Simulation summary

r2SCAN run on TaNbW2S8, free-standing 2D crystal finished: density of states within about 0.4 eV of the Fermi level = 0.374 states/eV per atom
PBE0@PBE run on 1T-HfS2 (P-3m1), sheet, 4 layers finished: calculated smallest direct gap = 3.631 eV
r2SCAN run on TaPbSe2 (P-6m2, #187), (11-20) slab, 5.2 Å slab (remark: doubtful: it includes the strain energy of another functional's geometry) finished: surface energy = 0.8 J/m2
PBE run on GeSi3 (C2/m, #12), Al at the Ge position, substitution level 1/8 (remark: doubtful: it includes the strain energy of another functional's geometry) finished: substitution energy = 0.7 eV
PBE+D4 run on Mg2Ag, (001)-oriented film, ~10 Å thick, outermost Mg replaced by Cd finished: work function = 3.7 eV
PBE run on In2SeS (R3m), sheet, 3 layers (remark: doubtful) finished: ionization energy = 6.0 eV
HSE06@PBE run on rock-salt CaSe (Fm-3m), (001) surface, 14.9 Å film finished: electron affinity = 2.1 eV; vs measured: CaSe (Fm-3m): electron affinity = 2.32 eV (temperature dependence of conductivity and thermionic emission)
PBE run on YScAlN3 (P3m1), (11-20) surface, 6.4 Å film finished: surface energy = 1.8 J/m2
rev-vdW-DF2 run on ScGe2SbTe5 (P3m1, #156), P at the Te position (next to 3 Ge and 3 Sc), with 5% phosphorus finished: lattice constant a = 4.184 Å, lattice constant c = 17.00 Å, mean distance from the doped site to its 6 nearest neighbours = 2.757 Å, change in volume per atom = -1.857 %
LDA run on α-cristobalite silicon dioxide, Ga at the Si position, substitution level 1/8 (remark: doubtful: it includes the strain energy of another functional's geometry) finished: substitution energy = 5.9 eV
PBEsol run on ScInAlN3 (Imm2, #44), (010) slab, 6.7 Å slab finished: calculated smallest direct gap = 1.531 eV
MS2 run on HfSeS (Cm, #8) (remark: doubtful: it includes the strain energy of another functional's geometry) finished: energy of mixing from HfSe2 and HfS2 in the P-3m1 structure = 1.549 meV/atom
r2SCAN run on RuIn3 (P42/mnm, #136), (001) slab, 7.2 Å slab finished: surface energy = 1.4 J/m2
r2SCAN run on Nb2CN (Imm2, #44), (100) slab, 6.0 Å slab (remark: doubtful: it includes the strain energy of another functional's geometry) finished: surface energy = 2.8 J/m2
PBE run on Ge3C (R3m), (11-20) surface, 5.4 Å film finished: work function = 4.6 eV
PBE+D4 run on BiSb3SeTe5 (Cm, #8), (010) slab, 4.3 Å slab finished: ionization energy = 4.8 eV
LDA run on orthorhombic nickel germanide (Pnma, #62), (010) slab, 8.6 Å slab (remark: doubtful: it includes the strain energy of another functional's geometry) finished: surface energy = 2.0 J/m2
r2SCAN run on InGaAl2P4 (Pm, #6) finished: volume = 22 Å³/atom
PBE+D3(BJ) run on VMn3O8 (R-3m, #166), free-standing 2D crystal, 1 layer thick finished: net moment = 0.8 μB/atom
LDA run on In2GaAlSe6 (Cm, #8), free-standing 2D crystal, 1 layer thick (remark: doubtful: it includes the strain energy of another functional's geometry) finished: energy of formation = -0.5 eV/atom
rev-vdW-DF2 run on TiGaSb (Fdd2, #43) (remark: doubtful: it includes the strain energy of another functional's geometry) finished: energy of formation = -0.3 eV/atom
LDA run on L12 MnZn3 (remark: not the ground state) finished: density of states within about 0.2 eV of the Fermi level = 0.569 states/eV per atom, mean Fermi velocity = 5.158 10⁵ m/s, spin polarisation near the Fermi level = -34.75 %, largest spin moment on one atom = 3.151 μB; vs measured: MnZn3 (α): ordered moment = 2.5 μB (for Mn, neutron diffraction)
PBE run on NiAs-type chromium antimonide (P63/mmc, #194) finished: net moment = 1.4 μB/atom
PBEsol run on K4I3Cl (Pm-3m, #221) (remark: doubtful: the cell and its end members may not have kept one structure) finished: energy of mixing from KI and KCl in the Fm-3m structure = 33.56 meV/atom
PBE+rVV10L run on Mo2S3Se (P-3m1, #164), neutral vacancy on the Mo sublattice (next to 6 S), periodic cell with 36 atoms (remark: doubtful: the moment doesn't fit the electron count, so bands are partly filled on this k-mesh) finished: net spin moment of the cell = 1.36 μB, largest spin moment on one atom = 0.139 μB
PBEsol run on Co3Ag (Pm-3m, #221) finished: volume = 12 Å³/atom
PBE run on tetragonal hafnia, (100) slab, 3.5 Å slab finished: electron affinity = 2.4 eV; vs measured: HfO2 (phase not stated): electron affinity = 2.5 eV
PBEsol run on rock-salt strontia (Fm-3m, #225), (110) slab, 5.4 Å slab (remark: doubtful: it includes the strain energy of another functional's geometry) finished: surface energy = 1.4 J/m2
PBE+D3(BJ) run on 3R-MoSe2 (R3m), sheet, 3 layers finished: mean electron mass = 0.67 m_e
RPBE run on Ru3HgC (R-3m, #166) finished: largest spin moment on one atom = 0.179 μB
PBEsol run on CaAsP2 (C2/m, #12) finished: volume = 20 Å³/atom
PBEsol run on InGaO3 (R3c, #161), (11-20) slab, 5.3 Å slab finished: mean distance to the nearest neighbour = 1.956 Å, distance between the film's outermost nuclei = 4.338 Å, shortest distance between two atoms = 1.868 Å